Calculated properties

With hybrid DFT (HSE06), we obtain for CuGeAsTe [R3m] a calculated E_g (with SOC) of 0.00 eV.
Calculations on Ba2Sn3Ge2 [C2/m] with DFT (r2SCAN) yield an incompressibility of 36 GPa.
With r2SCAN+rVV10 shifted to the HSE06 gap, we obtain for orthorhombic PrK2Cl5 [Pnma] a refractive index at 589 nm for light polarized along a of 1.75, a refractive index along the b axis at 589 nm of 1.76 and a refractive index along the c axis at 589 nm of 1.76.
With DFT (r2SCAN), we obtain for rhombohedral AgIr3Sc4 [R-3m] an enthalpy of formation of -0.91 eV atom⁻¹.
Calculations on orthorhombic ReScLi2N4 [I212121] with r2SCAN shifted to the HSE06 gap yield a threshold energy for direct absorption of 1 per micrometer of 3.43 eV, a calculated onset–gap separation (E_onset − E_gap) of 0.26 eV, a threshold energy for direct absorption of 10 per micrometer of 3.77 eV, a direct-transition absorption coefficient α(589 nm) of 0.00 per μm and an ideal solar conversion efficiency of a 0.5 micron thick PV cell without phonon-assisted absorption of 1.6 %.
With r2SCAN+rVV10, we obtain for triclinic C20H24Cl4N6Zn2 [P-1] an electron DOS effective mass of 5.6 m0, an effective density of states at the conduction band edge at 300 K of 3.3e+20 cm^-3, a ΔE to next CB of 0.27 eV, a hole effective mass m_p* of 6.0 m0, an effective hole mass for density of states calculations of 6.2 m0 and an effective density of states in the valence band at 300 K of 3.9e+20 cm^-3.
Calculations on tetragonal ZnIr2Sc3 [P4/mmm] with DFT (r2SCAN) yield an incompressibility of 132 GPa.
With r2SCAN+rVV10, we obtain for orthorhombic PbTl2KCl5 [Cmc21] a Pb–Cl nearest-neighbor distance of 2.83 Å, a K–Cl nearest-neighbor distance of 2.94 Å and a Tl–Cl nearest-neighbor distance of 3.05 Å.
With hybrid DFT (HSE06), we obtain for CsPbYBr6 [P312] a calculated minimum direct energy gap of 4.85 eV, a calculated E_g (with SOC) of 3.91 eV and a calculated lowest direct bandgap including spin-orbit interaction of 3.91 eV.
With hybrid DFT (HSE06), we obtain for monoclinic Be2RbP3O10 [C2/c] a calculated energy gap of 7.60 eV.
With DFT (r2SCAN), we obtain for rhombohedral SnZrMg2O6 [R3] a hole eff. mass (ab plane) of 5.8 m0 and a hole eff. mass (c direction) of 4.6 m0.
With r2SCAN+U, we obtain for monoclinic RuCuBiO5 [C2/c] an E_hull of 123 meV per atom, a mass per unit volume of 7.13 g/cm³ and a formation energy with SOC of -0.996 eV atom⁻¹.
With r2SCAN+rVV10, we obtain for triclinic C26H26O8 [P-1] a dE_g/dP of -167 meV/GPa, a calculated hydrostatic deformation potential of the gap (dE_g/dlnV) of 1.91 eV, a calculated direct band gap deformation potential ∂E_g,dir/∂ln V of 1.48 eV and a modulus of hydrostatic compression of 11.5 GPa.
Calculations on orthorhombic Zn6Ni6Sc [Immm] with DFT (r2SCAN) yield a bare plasma frequency ω_pl of 4.02 eV, an RMS Fermi velocity of 4.11 ×10⁵ m/s, a ρ_0 × λ of 13.6 ×10⁻¹⁶ Ω m², a minimum plasma frequency of 2.94 eV, a highest plasma frequency ω_p in any direction of 5.41 eV and a ρ × λ (best axis) of 8.20 ×10⁻¹⁶ Ω m².
Calculations on orthorhombic Au5PtPd6 [Cmmm] with DFT (r2SCAN) yield a volume of 16.0 Å³ per atom.
Calculations on mullite-type Mn2PrO5 with r2SCAN+U yield an elastic shear modulus of 80.7 GPa, an E-modulus of 209 GPa, a Poisson ratio (ν) of 0.29, a mass per unit volume of 5.81 g/cm³, a modulus of hydrostatic compression of 161 GPa and a Ranganathan–Ostoja-Starzewski anisotropy index of 0.35. As measured, it has a density of 5.9 g/cm³ (X-ray).
With r2SCAN+rVV10, we obtain for triclinic PtC6N4H12Cl2 [P-1] a C–H nearest-neighbor distance of 1.09 Å, a C–N nearest-neighbor distance of 1.16 Å, a Pt–N nearest-neighbor distance of 1.94 Å and a Pt–Cl nearest-neighbor distance of 2.31 Å.
With GW (G0W0 from r2SCAN), we obtain for rhombohedral Nb3TaLi4O12 [R3] a spectral weight of the quasiparticle peak at the VBM of 0.75, a spectral weight of the quasiparticle peak at the CBM of 0.79 and a calculated E_g (with SOC) of 5.35 eV. In experiments on LiNb0.75Ta0.25O3 (alloy, R3c), the band gap is 4.1 eV (diffuse reflectance).
With DFT (r2SCAN), we obtain for monoclinic SnPtMg4 [C2/c] an enthalpy of formation of -0.43 eV atom⁻¹.
With DFT (r2SCAN), we obtain for Nb2CrMn [P4/mmm] an optical absorption per unit volume of a small spherical particle in water between 400 and 700 nm of 7.8 μm²/μm³ and an optical absorption per unit volume of a small spherical particle in water between 700 and 1350 nm of 4.2 μm²/μm³.
With DFT (r2SCAN), we obtain for hexagonal EuK3Si2O7 [P63/mmc] an effective density of states in the valence band at 300 K of 7.9e+20 cm^-3, a separation of the two highest valence bands in the VBM spin channel of 0.00 eV and a depth of the opposite-spin valence-band top below the VBM of 0.30 eV.
Calculations on La5AuSe4 [Immm] with r2SCAN+rVV10 yield a D(E_F) of 0.66 per eV per atom.
Calculations on tetragonal RhMgCuF6 [P42nm] with DFT (r2SCAN) yield an electron DOS effective mass of 4.4 m0, an effective density of states at the conduction band edge at 300 K of 2.3e+20 cm^-3, a ΔE to next CB of 0.00 eV and a ΔE(VB1–VB2) of 0.00 eV.
With DFT (r2SCAN), we obtain for orthorhombic Al5Ag3Ca2 [Ibam] a bandwidth of hyperbolic dispersion of 0.00 eV and a mean interband ε″ (800–2500 nm) of 32.